Computed values

Calculations on rorisite (CaFCl) (space group P4/nmm) (+3% (001) biaxial strain, out-of-plane dimension fixed) with r²SCAN yield a theoretical smallest direct gap of 6.369 eV. Calculations on Pt2Ga3 (space group P-3m1) with PBEsol yield a density of 12.23 g/cm³, a mean distance to the nearest neighbour of 2.524 Å, a lattice constant a of 4.241 Å, a lattice constant c of 5.223 Å and a mean distance from the Pt site to its 11 nearest neighbours of 2.718 Å. When Pt2Ga3 (P-3m1) is measured, a = 4.23, c = 5.18 Å (Ni2Al3 type, X-ray diffraction). Calculations on rocksalt calcium oxide with PBEsol (remark: without LO-TO splitting) yield a top optical phonon of 274 cm-1. As measured, CaO (Fm-3m) has a highest zone-centre phonon of 311 cm⁻¹. With PBEsol, we obtain for NbRhCo2 (space group P4/mmm) a theoretical band gap of 0.00 eV. With revPBE, we obtain for cubic BAs (space group F-43m) (-3% biaxial strain in the (001) plane) a theoretical smallest direct gap of 3.094 eV. In experiments on unstrained BAs (F-43m), the smallest direct gap is 4.12 eV (298 K, ellipsometry). With PET-MAD-S 1.6 (machine-learned potential), we obtain for AlB2N2P (space group I-4m2) (-2.4% strain applied along the [100] axis) a mean lattice thermal conductivity at 300 K of 65.60 W/(m K), a lattice thermal conductivity across the c axis at 300 K of 72.74 W/(m K), a lattice thermal conductivity along the c axis at 300 K of 51.34 W/(m K) and a mean lattice thermal conductivity at 300 K with a single isotope of each element of 67.81 W/(m K). With PBEsol, we obtain for titanium difluoride (TiF2) (space group Fm-3m) a volume of 11.0 Å³/atom. Experimentally, TiF2 (Fm-3m) has a volume of 11.42 Å³/atom (diffraction). With AM05, we obtain for LuBr2 (space group Fm-3m) (remark: without LO-TO splitting) a top optical phonon of 158 cm-1.